At the HSE06+D3 level, SbSeI (Pnma) shows a calculated VBM–CBM gap of 1.97 eV. Experiment gives it a band gap of 1.61 eV (SbSI type).
According to r2SCAN, PbZn(SCN)$_4$ (C2) has a r2SCAN-calculated ε$_{inf}$ of 3.44.
According to r2SCAN, SnGe$_2$S$_3$ (P3m1) has a high-frequency dielectric constant of 6.78, a wavenumber of the lowest optical phonon at the Γ point of 14 cm^-1 and a wavenumber of the highest vibrational mode at the Brillouin zone center with TO–LO splitting of 364 cm^-1.
At the r2SCAN+rVV10 level, La$_4$Zn$_3$Sb$_8$ (P-42m) shows a highest Drude plasma frequency along any direction of 5.06 eV and a difference between the maximum and minimum plasma frequencies of 3.54 eV.
According to r2SCAN+rVV10, rock-salt TlBr has a density of 6.56 g/cm^3 and an E$_{coh}$ of 2.84 eV/atom. When TlBr (Pm-3m) is measured, the density is 7.54 g/cm³ (single crystal, 240 K) and the cohesive energy is 2.4 eV per atom.
According to r2SCAN+rVV10, Ba$_4$Cd$_{21}$Te$_5$ (P321) has a cell volume per atom of 28.3 Å³/atom.
At the r2SCAN+rVV10 level, BaHfCl6 (P-31c) (remark: with a line 88% as strong at 181 cm⁻¹) shows a Raman shift of the strongest line from 120 to 400 cm⁻¹ of 338 cm^-1.
According to r2SCAN+D4, cinnabar-type HgSe has a cell volume per atom of 26.7 Å³/atom. Measurements on HgSe (F-43m) find a volume of 28.15 Å³/atom (diffraction).
According to r2SCAN+rVV10, W$_2$XeS$_4$ (P-6m2) has a magnetic moment per atom of 0.00 μ_B/atom.
According to LDA, Sr$_2$Pt (Pnma) has an enthalpy of formation of -0.64 eV/atom.
According to r2SCAN, of the electrons alone, at long wavelengths, K$_2$LiGaF$_6$ (P4/mmm) has a real part of the refractive index of 1.450 and a n$_{max}$ − n$_{min}$ of 0.000.
According to r2SCAN, Ti$_2$NbB$_4$ (Immm) has an enthalpy of formation of -0.95 eV/atom.
At the r2SCAN+rVV10 level, TlGeH (P-3m1) shows a width of the energy window where the principal components of Re ε differ in sign of 0.48 eV, a C* (CIE L*C*h) of 5, a lightness in CIE L*a*b* colour space of 64, an a* value of 4, a b* of 3 and a minimum plasma energy over polarizations of 1.62 eV.
At the r2SCAN+rVV10, Reuss's bound at 300 K level, K3BaSbTe (P-6m2) shows a Reuss bulk modulus at room temperature from dispersion-corrected r2SCAN of 18.5 GPa.
According to r2SCAN, LaTiTaO$_6$ (P2$_1$2$_1$2$_1$) has a high-frequency dielectric constant of 5.16, a wavenumber of the lowest optical phonon at the Γ point of 56 cm^-1, a wavenumber of the highest vibrational mode at the Brillouin zone center with TO–LO splitting of 857 cm^-1 and a mean infrared-active phonon frequency of 140 cm^-1.
At the r2SCAN level, ScReB$_4$ (Cmmm) shows a highest Γ-point phonon frequency without LO–TO splitting of 989 cm^-1, a wavenumber of the softest optical phonon of 153 cm^-1 and a root mean square phonon frequency ω$_{rms}$ of 550 cm^-1.
According to PBE, NiAs-type MnAs has a magnetic moment per atom of 1.43 μ_B/atom. In experiments on it, the saturation moment per atom is 1.7 μB (hexagonal NiAs-type, single crystal, 0 K, magnetization).
According to r2SCAN, RbBiSbF$_7$ (Pmn2$_1$) has a cell volume per atom of 17.6 Å³/atom.
At the G₀W₀@r2SCAN (with r2SCAN's spin-orbit coupling added) level, BeHI (Pna2$_1$) shows a calculated min. direct gap (G0W0, incl. SOC) of 5.86 eV and a calculated G0W0+SOC direct–fundamental gap difference of 0.05 eV.
According to r2SCAN, Li3Ir2 (R-3m) has an enthalpy of formation of -0.20 eV/atom.
At the r2SCAN level, Tl$_3$Sb (R-3c) shows a density of 9.85 g/cm^3, an E$_{coh}$ of 2.21 eV/atom and a N(E$_F$) of 0.46 per eV per atom.
At the r2SCAN level, K2NaBF6 (Fm-3m) shows a static relative permittivity of 12.0.
At the PBE level, Sc$_3$ZnC$_4$ (Immm) shows a magnetic moment per atom of 0.00 μ_B/atom.
According to r2SCAN, ScTi$_3$Be$_2$Si$_4$ (Cm) has an enthalpy of formation of -0.63 eV/atom.
According to r2SCAN+rVV10, MgSb$_2$O$_6$ (P4$_2$/mnm) has a density of 6.03 g/cm^3, a decomposition energy (negative if stable) of -138 meV atom⁻¹ and an E$_{coh}$ of 4.75 eV/atom. As measured, MgSb2O6 (P42/mnm) has a density of 5.7 g/cm³ (bystromite, natural mineral).
At the r2SCAN+rVV10 level, SnBO$_2$F (C2) shows a cell volume per atom of 14.6 Å³/atom.
At the a calculation of effective masses (r2SCAN on HSE06+D3's structure, without spin-orbit coupling) level, Cs2Se (Pnma) shows an effective hole mass m$_h$* along the direction of smallest mass of 1.61 m_0, a hole effective mass in the heaviest direction of 3.80 m_0, a separation ΔE between the top valence band and the next lower band at the hole band edge of 0.06 eV, a minimum interband spacing to the next-higher band over near-edge electron states of 0.16 eV and a smallest separation ΔE$_{min}$ to the next band for near-edge hole states of 0.00 eV.
According to r2SCAN, Lu3In3SiF22 (R-3) has a high-frequency dielectric constant of 2.03, a wavenumber of the lowest optical phonon at the Γ point of 51 cm^-1 and a wavenumber of the highest vibrational mode at the Brillouin zone center with TO–LO splitting of 738 cm^-1.
According to r2SCAN+rVV10, CH5B5 (P-1) has a magnetic moment per atom of 0.00 μ_B/atom.
According to r2SCAN, KHfSe$_2$ (P6$_3$/mmc) has a √⟨v_F²⟩ of 5.79 10⁵ m/s and an intermediate plasma frequency ω$_p$ normalized to the smallest ω$_p$ of 3.6.
According to r2SCAN+rVV10, BaHfN$_2$ (P4/nmm) has a magnetic moment per atom of 0.00 μ_B/atom.
According to PBEsol, Y3Pd2Pt4In3 (C2/m) has a cell volume per atom of 19.0 Å³/atom.